Simulation summary

monoclinic Nb3 Ru1 Ta1 (space group Cm) by MACE-MPA-0 (machine-learned potential) → average volume per atom 17.2 Å3/atom
tetragonal Al3 Pd1 Sr1 (space group I4mm) by DFT (r2SCAN) → average volume per atom 20.9 Å3/atom
hexagonal B6 Mg1 Sc2 (space group P6/mmm) by hybrid DFT (HSE06) → average volume per atom 9.8 Å3/atom
tetragonal Ge4 Hf1 Nb2 Sc4 Ti1 (space group I-42m) by DFT-PBEsol → average volume per atom 18.7 Å3/atom
monoclinic As2 In2 O1 Rb2 (space group C2/m) by DFT (r2SCAN) → average volume per atom 27.8 Å3/atom
K3ScH2F4 (space group C2/m) by hybrid DFT (HSE06) → average volume per atom 18.1 Å3/atom
monoclinic Al2 As5 Ga1 In2 (space group C2) by SevenNet-0 (machine-learned potential) → average volume per atom 25.9 Å3/atom
orthorhombic Ge2 Ni1 Sr1 (space group Cmcm) by SevenNet-l3i5 (machine-learned potential) → average volume per atom 20.2 Å3/atom
orthorhombic As1 Co1 Ti1 (space group Pnma) by SevenNet-l3i5 (machine-learned potential) → average volume per atom 13.7 Å3/atom
Ta6CuPd3 (space group Amm2) by PET-MAD-S 1.6 (machine-learned potential) → average volume per atom 16.4 Å3/atom
monoclinic C3 N2 Ti8 (space group C2/m) by DFT-PBEsol → average volume per atom 11.8 Å3/atom
MnAlSi (space group I4mm) by DFT-PBEsol → average volume per atom 11.9 Å3/atom
orthorhombic Nb4 Pt1 (space group Fmmm) by DFT (r2SCAN) → average volume per atom 17.4 Å3/atom
orthorhombic Cs1 Hg2 Te4 Tl1 (space group I222) by LAK → average volume per atom 44.7 Å3/atom
tetragonal Cu8 Pt1 (space group I4/mmm) by DFT-PBEsol → average volume per atom 11.8 Å3/atom
Co2Cu2Al (space group I4/mmm) by EAM (force field) → average volume per atom 12.4 Å3/atom
tetragonal Pd5 Ti3 (space group P4/mmm) by PET-OMat-S (machine-learned potential) → average volume per atom 15.7 Å3/atom
monoclinic Ag2 Cu2 O6 Te1 (space group C2/m) by hybrid DFT (HSE06) (remark: not the ground state) → average volume per atom 14.3 Å3/atom
tetragonal Al1 Po2 Tl1 (space group I4/mcm) by DFT-PBEsol → average volume per atom 31.6 Å3/atom
orthorhombic In2 Ni1 Y1 (space group Cmcm) by DFT (r2SCAN) → average volume per atom 20.6 Å3/atom; vs experiment: volume = 20.52 Å³/atom (diffraction)
orthorhombic Al1 Se1 Zr3 (space group Cmcm) by optPBE-vdW → average volume per atom 21.8 Å3/atom
orthorhombic As1 Rh1 (space group Pnma) by DFT-PBEsol → average volume per atom 15.4 Å3/atom; vs experiment: volume = 15.09 Å³/atom (diffraction)
triclinic P4 S5 Se1 (space group P1) by HSE06+D3 → average volume per atom 24.5 Å3/atom
hexagonal Ga1 Ir1 V1 (space group P-62m) by DFT (r2SCAN) → average volume per atom 14.0 Å3/atom